Computed values

We ran PET-OMat-S (machine-learned potential) on ordered Hf1.5Zr0.5CN (C2/m) and found that its atomic volume is 12.2 Å3/atom.
When ordered Cd0.5Zn0.5Se0.5Te0.5 (R3m) is calculated with GGA-PBEsol, the ΔE_f is -0.49 eV/atom.
When W2Ti (Fmmm) is calculated with EAM (force field), the atomic volume is 16.4 Å3/atom.
When Si6C5Ge (Pmm2) is calculated with optB86b-vdW, the mean density of states in a window of roughly ±0.4 eV centred on E_F is 0.079 states/eV per atom.
When WTi (Cmmm) (under biaxial strain of -1% in the (001) plane) is calculated with EAM (force field) (remark: without LO-TO splitting), the ω_max(Γ) is 286 cm-1.
We ran GGA-PBE on a freestanding sheet of ScSbSeTe2 and found that its hole effective mass (harmonic mean over directions) is 0.409 mₑ.
When BaSrTi2O6 (P4/mmm) is calculated with GLLB-SC, the electron band mass is 0.76 mₑ.
When zinc-blende AlAs (under biaxial strain of -1% in the (111) plane) is calculated with GW (G0W0 from PBE), the calculated VBM–CBM gap is 1.98 eV. In experiments on unstrained AlAs (F-43m), the band gap is 2.15 eV (300 K).
We ran GGA-PBE on Cu3Al5 (Pmm2) and found that its mean density of states in a window of roughly ±0.2 eV centred on E_F is 0.334 states/eV per atom.
We ran GGA-PBE on PbBaOS (R3m) (uniaxially strained by +2% along [0001], zero transverse strain) and found that its electron band mass is 0.30 mₑ.
When WO2Cl2 (Pmc21) (uniaxially strained by -3% along [100], zero transverse strain) is calculated with LDA (remark: doubtful), the hole effective mass (harmonic mean over directions) is 1.563 mₑ.
When Pb2BiAsO6 (P4/mmm) is calculated with rSCAN, the mean density of states in a window of roughly ±0.2 eV centred on E_F is 0.153 states/eV per atom.
When corundum-type Ga2O3 (under biaxial strain of -0.8% in the (0001) plane) is calculated with GFN1-xTB (tight binding), the atomic volume is 10.3 Å3/atom. Measurements on unstrained Ga2O3 (C2/m) find a volume of 10.44 Å³/atom (273 K, diffraction).
When CrVS4 (Imma) (at 2 GPa) is calculated with GGA-PBE, the cell length a is 6.445 Å, the lattice constant b is 6.875 Å, the length of lattice vector c is 9.184 Å, the ρ_calc is 3.774 g cm⁻³, the mean NN distance is 2.343 Å and the S-site bond length averaged over the 3 nearest neighbours is 2.347 Å.
We ran GFN1-xTB (tight binding) on SnMo3S8 (P-6m2) (remark: doubtful: it relaxed to a cell whose proportions differ from the given one's by over 8%) and found that its isotropic shear modulus μ (Hill approximation) is 20.06 GPa, its polycrystalline Young's modulus (Hill) is 54.39 GPa, its elastic constant C11 is 163.4 GPa, its elastic constant C12 is 46.91 GPa and its elastic constant C13 is 17.97 GPa.
We ran LDA on CuW (P4/mmm) (remark: without LO-TO splitting) and found that its ω_max(Γ) is 256 cm-1.
When Ru3PdSi4 (Amm2) is calculated with GGA-PBEsol, the atomic volume is 13.2 Å3/atom.
We ran GGA-PBEsol on Lu3LaO6 (P3m1) and found that its ΔE_f is -3.48 eV/atom.
We ran GGA-PBE on a freestanding sheet of MoSeTe and found that its cell length a is 3.431 Å, its mean NN distance is 2.611 Å, its thickness d from the bottommost to the topmost atom is 3.478 Å, its shortest Se nearest-neighbour distance is 2.557 Å and its longest Se–X distance (X = first-shell neighbor) is 2.557 Å.
When NbBiSe4 (Cmmm) is calculated with rSCAN (remark: doubtful: it includes the strain energy of another functional's geometry), the ΔE_f is -0.43 eV/atom.
When WCr7N8 (P3m1) is calculated with PET-OMat-S (machine-learned potential), the atomic volume is 8.5 Å3/atom.
We ran LDA on Si (Pm-3m) and found that its mean density of states in a window of roughly ±0.2 eV centred on E_F is 0.423 states/eV per atom and its avg. Fermi velocity v_F is 13.15 10⁵ m/s.
We ran r²SCAN on CuIr (R-3m) (relaxed from C2/m) (remark: doubtful: it includes the strain energy of another functional's geometry) and found that its ΔE_f is 0.09 eV/atom.
We ran LDA+U on α-AlLiO2 (R-3m) and found that its calculated VBM–CBM gap is 6.78 eV.